MACE-MPA-0 (machine-learned potential) gives YAu5 (F-43m) (remark: without LO-TO splitting) a highest zone-center phonon frequency of 208 cm⁻¹.
PET-OMat-S (machine-learned potential) gives BaAu2SnS4 (I222) (remark: without LO-TO splitting) a highest zone-center phonon frequency of 321 cm⁻¹.
HSE06 predicts that Zn2Cd2SeS3 (P1) (remark: without LO-TO splitting) has a highest zone-center phonon frequency of 327 cm⁻¹.
r2SCAN predicts that Ag3AuTeSe (R3) (-1.6% biaxial strain in the (0001) plane) (remark: without LO-TO splitting) has a highest zone-center phonon frequency of 191 cm⁻¹.
HISS gives Ag3VTe4 (P-43m) (+2% biaxial strain in the (110) plane, other dimensions held) (remark: without LO-TO splitting) a highest zone-center phonon frequency of 278 cm⁻¹.
r2SCAN gives ordered Mg0.6Zn0.2Cd0.2 (Imm2) (at 1 GPa) (remark: without LO-TO splitting) a highest zone-center phonon frequency of 288 cm⁻¹.
PBEsol predicts that NbAl (P-6m2) (remark: without LO-TO splitting) has a highest zone-center phonon frequency of 341 cm⁻¹.
As measured, unstrained AgInO2 (3-layer polytype, R-3m) has a highest zone-centre phonon of 614 cm⁻¹ (powder, Raman). PBEsol predicts that delafossite AgInO2 (R-3m) (+2% uniaxial strain along [11-20]) (remark: without LO-TO splitting) has a highest zone-center phonon frequency of 599 cm⁻¹.